formula & space group & case & method & remark & E_f [eV atom⁻¹] & observed \\
\hline
Lu2Ge2O5 & P-3m1 & - & rVV10 & - & -2.30 & - \\
SiNi6Al & #123 & - & MACE-MPA-0 (machine-learned potential) & - & -0.44 & - \\
SiSn & #160 & - & AM05 & - & 0.17 & - \\
Ge4S3Se & #65 & - & PET-OMat-S (machine-learned potential) & - & -0.20 & - \\
Cd5Pb3Te8 & Cm & - & PET-MAD-S 1.6 (machine-learned potential) & - & -0.48 & - \\
Ti2NiZn & #123 & - & PBEsol & - & -0.27 & - \\
Ga2SeS & #187 & - & PBE+D3(BJ) & - & -0.63 & - \\
Cu2InScO4 & #164 & - & PBE & - & -1.76 & - \\
B2S2Te & #109 & - & PBE & - & -0.13 & - \\
CaMn6O8 & #225 & - & PBE+U & - & -1.99 & - \\
Mg2Hg3Te5 & #44 & - & PW91 & doubtful: it includes the strain energy of another functional's geometry & -0.44 & - \\
Fe3PO4F3 & #146 & - & PBE+U & - & -2.27 & - \\
Fe3Co2 & #69 & - & LDA & doubtful: it includes the strain energy of another functional's geometry & 0.07 & - \\
Pb3Zr2O7 & #139 & - & SevenNet-0 (machine-learned potential) & - & -2.17 & - \\
NbCoSi & #189 & - & PET-OMat-S (machine-learned potential) & - & -0.62 & - \\
Al2B2N3P & #187 & - & LDA & doubtful: it includes the strain energy of another functional's geometry & 0.95 & - \\
Sc2AlGaN4 & P-1 & P-1 order with 80% unlike pairs & AM05 & - & -1.43 & - \\
CuInSi & I4mm & - & PET-OMat-S (machine-learned potential) & doubtful: it includes the strain energy of another functional's geometry & 0.26 & - \\
rock-salt vanadium monohydride & - & - & LDA & - & -0.31 & - \\
LiIn & #221 & - & PBE+D3(BJ) & doubtful: it includes the strain energy of another functional's geometry & -0.35 & - \\
Nb2Se5 & I4/mmm & - & PBEsol & - & -0.20 & - \\
lanthanum yttrium oxide (LaYO3) & #156 & - & r2SCAN & - & -3.73 & - \\
Ta2SiC & P4/mmm & - & PBE & - & 0.09 & - \\
Au4InSn & R3 & - & PET-OMAD-S (machine-learned potential) & - & -0.09 & - \\
α-silicon nitride & - & - & PBE & doubtful: it includes the strain energy of another functional's geometry & -1.09 & formation enthalpy = -828.9 kJ/mol (α) \\
rock-salt ScSb & Fm-3m & - & r2SCAN & - & -1.13 & formation enthalpy = -224 kJ/mol (298 K, direct synthesis calorimetry) \\
ZrTaGe2 & #25 & - & MS2 & doubtful: it includes the strain energy of another functional's geometry & -0.38 & - \\
MnNbVO6 & R3 & - & PBE+U & - & -2.42 & - \\
ZnSe & P63/mmc & - & PBE+D4 & - & -0.42 & ZnSe (F-43m): formation enthalpy = -38 kcal/mol (298 K) \\
Ti2PtPdSi4 & #6 & - & WC & - & -0.53 & - \\
HfSiO4 & P312 & - & SevenNet-0+D3(BJ) (machine-learned potential) & - & -3.07 & HfSiO4 (hafnon (zircon structure), I41/amd): formation enthalpy = -2050.6 kJ/mol (298 K, drop solution calorimetry) \\
CaCoP & I41md & - & PBE & - & -0.75 & - \\